- monoclinic In₃Ga₃SSe₅ [Cm], (001) biaxial strain, ε = +1.5%: r2SCAN+D3(BJ) volume 27 Å³/atom
- InGaSTe [P-3m1], -0.5% biaxial strain in the (0001) plane: DFT (LDA) volume 27 Å³/atom
- Ca3N2 [P-3m1]: SOGGA volume 17 Å³/atom
- orthorhombic MgPd₅ [Cmmm], (001) biaxial strain, ε = +2.4%: EAM (force field) volume 16 Å³/atom
- rhombohedral ordered Mg₀.₂₅Hg₀.₇₅Se₀.₂₅Te₀.₇₅ [R3m]: r2SCAN+D3(BJ)-ATM volume 33 Å³/atom
- TiRh3 [Pm-3m]: BEEF-vdW volume 14 Å³/atom; vs observed: volume 13.96 Å³/atom (diffraction)
- monoclinic MgZnHgO₃ [P2/m], uniaxial strain ε = -2% along [001]: PET-OMAD-S+D3(BJ) (machine-learned potential) volume 11 Å³/atom
- chalcopyrite ZnSnN₂: r2SCAN+D3(BJ)-ATM volume 13 Å³/atom
- tetragonal Ba₂HgP₂ [I4/mmm]: SOGGA volume 33 Å³/atom
- hexagonal Ti₄CuGaC₂ [P-6m2]: SevenNet-0 (machine-learned potential) volume 13 Å³/atom
- BaSrPtGe [R3m]: OFR2 volume 35 Å³/atom
- tetragonal Co₂VSi₂ [I4/mmm]: DFT (LDA) volume 12 Å³/atom
- trigonal ordered In₀.₅Ga₀.₅P₀.₂₅As₀.₇₅ [P3m1], uniaxial strain ε = +2.4% along [0001]: r2SCAN+rVV10+SOC volume 25 Å³/atom
- cubic PtBi₂: PET-MAD-S 1.6 (machine-learned potential) volume 26 Å³/atom; vs observed: volume 25.08 Å³/atom (diffraction)
- orthorhombic ordered Ga₀.₇₅Al₀.₂₅P₀.₂₅As₀.₇₅ [Amm2], (001) biaxial strain, ε = -0.75%: hybrid DFT (HSE06) volume 22 Å³/atom
- tetragonal Ti₃Zn₂In [P4/mmm]: DFT-PBEsol volume 16 Å³/atom